Simulation summary

formula	symmetry	case	functional	remark	result	experiment
tetragonal PbCaNb2O6	P4/mmm	-	DFT-PBEsol	-	density of states within about 0.2 eV of the Fermi level 0.329 states/eV per atom	-
K2InAs	P63/mmc	-	PET-MAD-S 1.6 (machine-learned potential)	-	volume 32 Å³/atom	-
CsAgO	I4/mmm	started as I4/mmm	HSE06@PBE	-	calculated smallest direct gap 2.904 eV	-
BaMnSb2	I4/mmm	+3% biaxial strain in the (001) plane	DFT (LDA)	-	calculated band gap 0.0 eV	-
trigonal PbSi2CGe2	P3m1	+0.8% (0001) biaxial strain	vdW-DF-C09	-	calculated band gap 0.0 eV	-
SnCrTe3	-	sheet	DFT-HSE06	doubtful: the step to a band edge, which was taken from another method's bands, may not hold here	electron affinity 4.4 eV	-
trigonal Cs2CuScCl6	P-3m1	-1% (11-20) biaxial strain	SevenNet-l3i5 (machine-learned potential)	-	energy relative to the unstrained cell -0.773 meV/atom; mean in-plane stress, positive in tension -0.402 GPa	-
cubic ScHgGe	F-43m	-	DFT-PBE	without LO-TO splitting	top optical phonon 180 cm-1	-
hexagonal AuGaSSe	P-6m2	-	optB88-vdW	doubtful: it includes the strain energy of another functional's geometry	energy of formation -0.1 eV/atom	-
orthorhombic BiIr2NbS8	Pmn21	-1% (001) biaxial strain	PBE+D3(BJ)	-	volume 20 Å³/atom	-
cubic ordered Ba0.5Ca0.5Hf0.5Zr0.5O3	F-43m	cell parameters taken from SrCaHfZrO6	rSCAN	-	calculated smallest direct gap 4.009 eV	-
rhombohedral ordered AlAs0.5Sb0.5	R3m	-	DFT-PBE	-	bulk modulus 56 GPa	-
orthorhombic Lu3ScV4O16	C222	-	DFT-r2SCAN	-	net moment 0.0 μB/atom	-
CuZr	Pm-3m	-1.5% biaxial strain in the (111) plane	LDA (VWN)	-	density of states within about 0.2 eV of the Fermi level 1.380 states/eV per atom; mean Fermi velocity 2.989 10⁵ m/s; largest spin moment on one atom 0.000 μB	-
wurtzite GaAs	-	+3% (0001) biaxial strain	PBEsol+D3	-	volume 24 Å³/atom	unstrained GaAs (F-43m): volume = 22.59 Å³/atom (diffraction)
triclinic Na4GeO4	P-1	-	DFT-PBE	-	calculated band gap 3.0 eV	-
trigonal CoN2	P-3m1	cell parameters taken from CoO2	rev-vdW-DF2	-	mean distance to the nearest neighbour 1.891 Å; mean distance from the N site to its 3 nearest neighbours 1.891 Å	-
tetragonal LaAlO3	I4/mcm	-	DFT-PBEsol	-	calculated band gap 3.5 eV	LaAlO3 (perovskite, R-3c): band gap = 5.6 eV
orthorhombic PbSrHfSnO6	Pmmm	-	MACE-MPA-0 (machine-learned potential)	-	energy of formation -2.5 eV/atom	-
VOBr	-	sheet	DFT-PBEsol	-	work function 4.9 eV	-
tetragonal La2ReO5	I4/m	-	vdW-DF-cx	-	calculated band gap 1.0 eV	-
trigonal Y3Sc2AlN6	P3m1	+2.4% axial strain along [11-20] at fixed cross-section	DFT-PBE	doubtful: the gap is so narrow that the bands may be inverted	mean electron mass 0.26 m_e	-
cubic CsSnCl3	Pm-3m	-	DFT (LDA)	-	volume 32 Å³/atom	volume = 33.35 Å³/atom (diffraction)
rhombohedral Co3NiSi4	R3	+1.5% biaxial strain in (0001), no Poisson relaxation	GFN1-xTB (tight binding)	-	energy relative to the unstrained cell 6.144 meV/atom; mean in-plane stress, positive in tension 5.109 GPa	-